Calculated properties

Within PET-MAD-S 1.6 (machine-learned potential), MoP in P-6m2 (+0.8% uniaxial strain along [11-20]) is found to have a volume of 14 Å³ per atom. Measurements on unstrained MoP (P-6m2) find a volume of 14.35 Å³/atom (diffraction).
orthorhombic Ti2NiSi3 in C222 was studied in PBE, where its density of states within about 0.4 eV of the Fermi level equals 0.778 states/eV per atom.
Within HSE06@PBE, monoclinic MgZnSi2N4 in P21 (+1.5% biaxial strain in the (001) plane) is found to have a theoretical band gap of 5.0 eV.
GaAlP2 in Pmc21 (+1.2% uniaxial strain along [001]) was studied in PBE+D3(BJ), where its electron effective mass equals 0.28 electron masses.
Within PET-OMAD-S (machine-learned potential), orthorhombic Pb4HfZrSn2O12 in Amm2 (-0.5% biaxial strain in the (100) plane) is found to have an energy relative to the unstrained cell of 0.601 meV/atom and a mean in-plane stress, positive in tension of -1.391 GPa.
Within PBE, tetragonal TiSnS4 in I-4m2 (at 4.5 GPa) is found to have a change in volume of -7.812 %.
Within TPSS, bismuth-IV (+5.4% shear strain between [010] and [100]) (remark: doubtful: the k-mesh, or the interpolation on it, may be too coarse) is found to have a density of states within about 0.2 eV of the Fermi level of 0.548 states/eV per atom.
Within WC, cubic perovskite calcium hafnate (at 2 GPa) (remark: doubtful) is found to have a hole mass (harmonic mean over directions) of 1.264 m_e.
Zr3Fe2Si3 in Cmcm was studied in PBE, where its volume equals 16 Å³ per atom.
rhombohedral Cd2SeTe in R3m (+2% biaxial strain in the (0001) plane) was studied in PBE, where its lattice constant a equals 4.623 Å, its lattice constant c equals 21.86 Å, its density equals 5.310 g/cm³, its mean distance to the nearest neighbour equals 2.747 Å, its shortest distance from Cd to its first shell of neighbours equals 2.684 Å and its longest distance from Cd to its first shell of neighbours equals 2.865 Å.
hexagonal HgZnSe2 in P63mc was studied in Stillinger-Weber (force field) (remark: without LO-TO splitting), where its highest zone-center phonon equals 317 cm⁻¹.
Within PET-MAD-S 1.6 (machine-learned potential), rhombohedral Sb4GaN5 in R3m (remark: doubtful: it relaxed to a cell whose proportions differ from the given one's by over 8%) is found to have a formation energy of 0.5 eV per atom.
monoclinic SnSi5Ge6 in Pm (-1.6% uniaxial strain along [100]) was studied in HSE06@PBE, where its theoretical smallest direct gap equals 0.767 eV.
cubic InB3P4 in P-43m was studied in PBE, where its formation energy equals 0.0 eV per atom.
cubic Al3Zn in Pm-3m was studied in LAK, where its volume equals 16 Å³ per atom.
trigonal GaBNAs in P3m1 (at 0.5 GPa) was studied in LDA, where its volume equals 14 Å³ per atom.
Within PBE, pseudobrookite-type magnesium dititanate is found to have a volume of 12 Å³ per atom. In experiments on it, the volume is 11.37 Å³/atom (diffraction).
orthorhombic TiPtSi in Pnma (+1.2% biaxial strain in the (100) plane) was studied in r²SCAN, where its longest distance from Ti to its first shell of neighbours equals 3.335 Å and its strain normal to the (100) plane equals -1.074 %.
Within PBEsol, defect chalcopyrite zinc indium selenide (+2% biaxial strain in the (001) plane) (remark: without LO-TO splitting) is found to have a highest zone-center phonon of 208 cm⁻¹.
Within PBE, rhombohedral Sc5Al2N7 in R-3m is found to have a theoretical band gap of 0.3 eV.
trigonal Zn8S7Se in P3m1 was studied in Stillinger-Weber (force field), where its volume equals 20 Å³ per atom.
Within PET-OMat-S (machine-learned potential), Sc2AlGaN4 in Cm is found to have a formation energy of -1.2 eV per atom.
tetragonal WV2MoO10 in P-4 (-1% uniaxial strain along [100]) was studied in HSE06, where its magnetic moment equals 0.1 μB per atom.
orthorhombic SnGeO2Te2 in Cmmm was studied in SevenNet-0 (machine-learned potential), where its volume equals 21 Å³ per atom.
tetragonal tungsten(VI) oxide in P4/ncc was studied in r²SCAN (remark: doubtful), where its hole mass (harmonic mean over directions) equals 1.764 m_e.
Within PBEsol, rhombohedral MgMn4S6 in R-3 is found to have a magnetic moment of 0.0 μB per atom.
rutile-type silicon dioxide (+3% uniaxial strain along [110]) was studied in PBEsol, where its volume equals 8 Å³ per atom. Experimentally, unstrained SiO2 (P42/mnm) has a volume of 7.77 Å³/atom (300 K, diffraction).
cubic lithium iodide in Fm-3m was studied in r²SCAN, where its volume equals 27 Å³ per atom. Experiment gives LiI (Fm-3m) a volume of 27.00 Å³/atom (diffraction).
Within r2SCAN+rVV10, InGa3Se3S in P3m1 is found to have a hole mass (harmonic mean over directions) of 0.327 m_e.
Within PBE, AlB2-type TiB2 in P6/mmm is found to have a formation energy of -1.1 eV per atom. Experiment gives it a formation enthalpy of -292.9 kJ/mol, or -1.012 eV/atom (298 K).
Within PBEsol, rhombohedral Ag2Ge2O3 in R-3m (at 3 GPa) is found to have a volume of 14 Å³ per atom.
Within PBEsol, cubic Ba2NaRuO6 in Fm-3m is found to have a magnetic moment of 0.0 μB per atom.